rutile titanium dioxide (P4$_{2}$/mnm), biaxial ε$_{∥}$ = -1%, (001) plane by GFN1-xTB (tight binding) -> average volume per atom 9 Å³/atom; vs measured: unstrained TiO2 (P42/mnm): volume 10.39 Å³/atom (diffraction)
ZrPtS$_{4}$, 2D form by HSE06@PBE -> calculated E$_{gap}$ 1.5 eV
CoNi$_{4}$Si$_{10}$ (I4/mmm), under biaxial strain of +2% in the (001) plane, other dimensions fixed by DFT-LDA -> calculated E$_{gap}$ 0.0 eV
Sn$_{8}$SSe$_{3}$Te$_{4}$ (C2/m) by DFT (PBEsol) -> average nearest-neighbor distance at the 6-coordinate Sn site 3.048 Å
FeB-type titanium monosilicide, biaxial ε$_{∥}$ = -1.5%, (010) plane by MACE-MPA-0 (machine-learned potential) -> energy difference ΔE with respect to the unstrained lattice 5.704 meV/atom, mean in-plane stress (negative in compression) -4.290 GPa
Fe$_{3}$PtNi (P4mm) by PET-OMat-S (machine-learned potential) -> minimum optical phonon frequency ω$_{min}$ at the Γ point (imaginary modes negative) 46.91 cm^-1
BaZrAl$_{8}$ (C2/m) by DFT-LDA -> calculated E$_{gap}$ 0.0 eV
CdHgBe$_{2}$Se$_{4}$ (P3m1) by PET-OMat-S (machine-learned potential) -> E$_{f}$ -0.5 eV/atom